Calculated properties

Crystal & Symmetry & System & experiment & Theory & Remark & Result \\
\hline
Ge2ZrNbO6 & P4/mmm, tetragonal & - & - & SevenNet-0 (machine-learned potential) & - & cell volume per atom 13.9 A^3/atom \\
cubic Laves phase ZrW2 & - & - & volume = 18.40 Å³/atom (diffraction) & DFT (r2SCAN) & - & cell volume per atom 18.3 A^3/atom \\
AgZn & R-3m, rhombohedral & - & - & DFT (r2SCAN) & doubtful & ⟨vF⟩ 12.48 10⁵ m/s \\
Mg3ZnO4 & Pmmm, orthorhombic & uniaxially strained by -2% along [100] & - & WC & - & cell volume per atom 9.4 A^3/atom \\
SnSi3Ge4 & I-42m & +2.4% shear strain between [001] and [110] & - & DFT (PBEsol) & - & theoretical minimum direct energy gap 0.473 eV \\
SrLaGaO4 & I4mm, tetragonal & +2% [110] uniaxial strain, lateral dimensions fixed & unstrained SrLaGaO4 (I4/mmm): static permittivity = 22 & DFT (PBEsol) & - & low-frequency dielectric constant 38.4 \\
high quartz (SiO2) & - & -2.4% equibiaxial strain in (11-20) & unstrained SiO2 (high quartz (hexagonal, called α in source), P6222): density = 2.533 g/cm³ (high-temperature form); unstrained SiO2 (β-quartz, P6222): a = 5.01, c = 5.47 Å (high-temperature phase) & DFT (PBEsol) & - & lattice parameter a 5.022 angstrom; c 5.426 angstrom; density ρ 2.467 g/cc; mean nearest-neighbour distance 1.606 angstrom; smallest first-neighbour distance of oxygen 1.604 angstrom; longest O–X distance (X = first-shell neighbor) 1.613 angstrom \\
Ni7Si4 & P-6m2, hexagonal & -1.5% equibiaxial strain in (0001) & - & DFT (PBEsol) & - & N(E) within ~0.4 eV of EF 0.460 states/eV per atom; strain-induced change in total energy 8.009 meV per atom; ⟨σ∥⟩ (tension positive) -7.596 GPa \\
RbLiSO & P3m1, trigonal & - & - & DFT (PBE) & - & density ρ 2.485 g/cc; mean nearest-neighbour distance 2.133 angstrom; lattice parameter a 4.628 angstrom; c 10.12 angstrom; average distance from the Rb site to its first coordination shell 3.102 angstrom \\
YInGa4N6 & Cm, monoclinic & - & - & DFT (PBE) & - & cell volume per atom 13.3 A^3/atom \\
TaC & P63mc, hexagonal & - & - & revPBE & doubtful & N(E) within ~0.2 eV of EF 0.364 states/eV per atom \\
spinel MgRh2O4 & - & - & - & DFT (PBE) & - & theoretical minimum direct energy gap 1.085 eV \\
Mo3ZrS8 & P-6m2, hexagonal & - & - & r2SCAN+D3(BJ) & - & theoretical energy band gap 0.00 eV \\
W3Mo5 & C2, monoclinic & +1.2% equibiaxial strain in (001) & - & DFT (PBEsol) & doubtful & strain-induced change in total energy 6.332 meV per atom \\
Li3CuB4C4 & P2/m, monoclinic & +3% [001] uniaxial strain, lateral dimensions fixed & - & DFT (PBE) & - & mean nearest-neighbour distance 1.812 angstrom; smallest first-neighbour distance of boron 1.588 angstrom; longest B–X distance (X = first-shell neighbor) 1.601 angstrom \\
GeSiO4 & Cmmm, orthorhombic & P = 6 GPa & - & DFT (PBE) & - & softest optical mode frequency at q = 0 (negative if unstable) 176.7 cm^-1; average high-frequency dielectric constant 3.867; polarization-averaged long-wavelength refractive index 1.966 \\